Calculated properties

Task: estimate the SevenNet-0 (machine-learned potential) result for Pb3HfNb2O9 (Cmmm) (+2% uniaxial strain along [010]).
Answer: E_strain 2.136 meV atom⁻¹ and uniaxial stress σ (positive in tension) 2.460 GPa

Experiment gives Re3B (Cmcm) at ambient pressure a volume of 12.21 Å³/atom (diffraction).
Task: estimate the PET-MAD-S 1.6 (machine-learned potential) result for Re3B (Cmcm) (at 5 GPa).
Answer: mean atomic volume 12 A^3/atom

Task: estimate the PBE result for monoclinic Ta3Nb3AsP5 (Cm) (-3.6% uniaxial strain parallel to [001]).
Answer: theoretical energy band gap 0.0 eV

Task: estimate the PBE+D3(BJ) result for TaPtTe4 (P2/m) (at 6 GPa).
Answer: electronic density of states near the Fermi level (within about 0.2 eV) 0.572 states/eV per atom